Al5Ni4Ru (space group P4/mmm, #123) by OFR2 -> calculated band gap E_g 0.00 eV
Na4O5Te (space group I4, #79), under biaxial strain of +1% in the (110) plane by DFT-PBEsol -> calculated band gap E_g 1.69 eV
C11H13ClN2O (space group P-1, #2), +1.5% [100] uniaxial strain by B3PW91 -> calculated band gap E_g 4.57 eV
AlCuSe4Sn (space group Imma, #74) by DFT-HSE06 -> calculated band gap E_g 0.72 eV; vs experiment: AlCuSe4Sn (tetragonal): band gap = 1.9 eV
S2Se4Ti2V (space group P3m1, #156) by HSE06+D3(BJ) -> calculated band gap E_g 0.00 eV
Cs2O2Pb (space group P-1, #2) by DFT-HSE06 -> calculated band gap E_g 2.70 eV
Ni3Pd2CuSn2 (space group Pm), on the lattice of Ni3Au2CuSn2 by DFT-HSE06 -> calculated band gap E_g 0.00 eV
Li2Ta2SeO3 (space group P3m1) by DFT-HSE06 -> calculated band gap E_g 1.90 eV
Al6Ga2Mn (space group P-62m, #189), -1% [0001] uniaxial strain by BLYP -> calculated band gap E_g 0.00 eV
Pb5SnSe6 (space group P-3m1), +2% biaxial strain in the (11-20) plane by DFT-r2SCAN -> calculated band gap E_g 0.37 eV
Hf3InO (space group Cmcm), -3% biaxial strain in the (001) plane by DFT-r2SCAN -> calculated band gap E_g 0.00 eV
RbK5As2 (space group P3m1) by r²SCAN0 -> calculated band gap E_g 1.45 eV
Au3Ni4Si (space group P4/mmm), at 9 GPa by revTPSS -> calculated band gap E_g 0.00 eV
Bi6O8S (space group R-3, #148) by DFT-HSE06 -> calculated band gap E_g 2.90 eV
In2KO2Tl (space group Cm, #8), pressure: 8 GPa by DFT-HSE06 -> calculated band gap E_g 0.00 eV
CaMgO10Ta4 (space group Amm2, #38) by DFT-HSE06 -> calculated band gap E_g 0.77 eV
Co2Cu3Pt2 (space group C2/m, #12), under biaxial strain of +0.75% in the (001) plane by DFT-HSE06 -> calculated band gap E_g 0.00 eV
Cd5MnPt6 (space group Immm) by DFT-r2SCAN -> calculated band gap E_g 0.00 eV
Co4Nb3P4Ta (space group Pm, #6) by DFT (LDA) -> calculated band gap E_g 0.00 eV
O3PSr (space group I4/mmm, #139) by revM06 -> calculated band gap E_g 4.02 eV
MgMoZr2 (space group P4/mmm, #123), +2.25% [001] uniaxial strain by SOGGA11 (remark: doubtful: it relaxed to a cell whose proportions differ from the given one's by over 8%) -> calculated band gap E_g 0.00 eV
Al5As2N3 (space group Cm, #8) by SOGGA -> calculated band gap E_g 0.00 eV
AlO2 (space group P-1, #2) by HSE12s -> calculated band gap E_g 5.64 eV
Mg2Si (space group Fm-3m) by PBEsol+D3(BJ) -> calculated band gap E_g 0.18 eV; vs experiment: band gap = 0.78 eV (anti-fluorite)
S7SeV2Zr2 (space group Cm, #8), in the unit cell of Zr2Sn2S7Se by DFT-HSE06 -> calculated band gap E_g 0.90 eV
Br3I3K2S (space group Fmm2, #42), under biaxial strain of +0.8% in the (001) plane by r²SCAN+D3(BJ) -> calculated band gap E_g 0.95 eV
CoHfNbSi2 (space group C2/m, #12) by DFT-r2SCAN -> calculated band gap E_g 0.00 eV
face-centered cubic iridium, under biaxial strain of -1.5% in the (110) plane by DFT-HSE06 -> calculated band gap E_g 0.00 eV; vs experiment: unstrained Ir (Fm-3m): band gap = 0 eV (a metal, no gap)
titanium monotelluride (space group I41md, #109) by DFT-HSE06 -> calculated band gap E_g 0.00 eV
Cs2TlAlCl6 (space group Fm-3m), on the lattice of Cs2TlRhCl6 by DFT-PBEsol -> calculated band gap E_g 3.45 eV
CsBaBi (space group P4/nmm), at 3 GPa by GLLB-SC -> calculated band gap E_g 1.95 eV
Hf3NiO (space group Cmcm, #63) by PBEsol+DMFT -> calculated band gap E_g 0.00 eV